{"compound": "HoNiSb", "space_group": "F-43m", "method": "HSE06, corrected for spin-orbit coupling", "E_f [eV atom⁻¹]": -1.08}
{"compound": "chalcopyrite CuGaS2", "method": "revPBE+D3", "E_f [eV atom⁻¹]": -0.57}
{"compound": "Rb2Zn3(SeO3)4", "space_group": "P2_1/c", "method": "PBE+D3", "E_f [eV atom⁻¹]": -1.24}
{"compound": "L12 YPt3", "space_group": "Pm-3m", "experiment": "formation enthalpy -347.6 kJ/mol (direct synthesis calorimetry)", "method": "PBE+D3", "E_f [eV atom⁻¹]": -1.00}